La4Ni3O8 [I4/mmm] (+2% biaxial strain in the (100) plane) was studied in PBE, where its mean atomic volume equals 14 Å³ per atom. Experiment gives unstrained La4Ni3O8 (I4/mmm) a volume of 13.72 Å³/atom (diffraction). Within MACE-MPA-0 (machine-learned potential), PdRuSi4 [R-3m, No. 166] (remark: doubtful: it relaxed to a cell whose proportions differ from the given one's by over 8%) is found to have a mean atomic volume of 16 Å³ per atom. Within MACE-MPA-0 (machine-learned potential), NbSi2Ta [R-3m, No. 166] is found to have a mean atomic volume of 16 Å³ per atom. Within MACE-MPA-0 (machine-learned potential), tetragonal zircon BiVO4 [I41/amd] (-2.4% biaxial strain in the (001) plane) is found to have a mean atomic volume of 14 Å³ per atom. When unstrained BiVO4 (I41/amd) is measured, the volume is 14.63 Å³/atom (diffraction). AlN5Sc4 [R-3m, No. 166] was studied in PBEsol, where its mean atomic volume equals 11 Å³ per atom. GeO8SiTi2 [C2/m, No. 12] was studied in SevenNet-0 (machine-learned potential), where its mean atomic volume equals 10 Å³ per atom. CuMgN [F-43m, No. 216] was studied in LAK, where its mean atomic volume equals 11 Å³ per atom. NiCl2 (nickel(II) chloride) [Fm-3m, No. 225] was studied in vdW-DF-cx, where its mean atomic volume equals 18 Å³ per atom. Experimentally, NiCl2 (R-3m) has a volume of 20.31 Å³/atom (diffraction).